{"formula": "orthorhombic S", "sg": "Pbam", "xc": "PBE+D3(BJ)", "volume [Å³ per atom]": 20, "expt.": "S (Fddd): volume 26.15 Å³/atom (293 K, diffraction)"}
{"formula": "trigonal AlGa5N6", "sg": "P31m", "case": "+1.5% (0001) biaxial strain", "xc": "PBE", "volume [Å³ per atom]": 12}
{"formula": "triclinic GeLi4O4", "sg": "P-1", "case": "+2% (001) biaxial strain", "xc": "rigid-ion Morse (force field)", "volume [Å³ per atom]": 11, "expt.": "unstrained GeLi4O4 (Cmcm): volume 9.60 Å³/atom (diffraction)"}
{"formula": "tetragonal O8Sn7Zn", "sg": "I4mm", "xc": "MACE-MPA-0+D3(BJ) (machine-learned potential)", "volume [Å³ per atom]": 18}
{"formula": "tetragonal ordered CdS0.5Se0.5", "sg": "P4/nmm", "case": "external pressure of 1.5 GPa", "xc": "rVV10", "volume [Å³ per atom]": 22}
{"formula": "cubic HfO6Pb2Ti", "sg": "Fm-3m", "case": "+1% (001) biaxial strain", "xc": "MACE-MPA-0 (machine-learned potential)", "volume [Å³ per atom]": 14}
{"formula": "Ag", "case": "external pressure of 2 GPa", "xc": "PET-OMat-S (machine-learned potential)", "volume [Å³ per atom]": 17, "expt.": "Ag (Fm-3m) at ambient pressure: volume 17.05 Å³/atom (293 K, diffraction)"}
{"formula": "NaLaHf2O6", "sg": "Amm2", "xc": "PBEsol", "volume [Å³ per atom]": 14}